First-principles data

When SrAl2B2O7 (R32) is measured, the volume is 13.84 Å³/atom (diffraction). MACE-MPA-0 (machine-learned potential) predicts that SrAl2B2O7 (R32) has an average volume per atom of 14 Å3/atom.
WC predicts that trigonal NbWC (P3m1, no. 156) has an average volume per atom of 13 Å3/atom.
In the lab, CsSnF3 (P21/c) shows a volume of 22.72 Å³/atom (296 K, diffraction). PET-MAD-S 1.6+D3(BJ) (machine-learned potential) gives CsSnF3 (Pm-3m) an average volume per atom of 21 Å3/atom.
DFT (PBE) gives rhombohedral B13C2 an average volume per atom of 7 Å3/atom.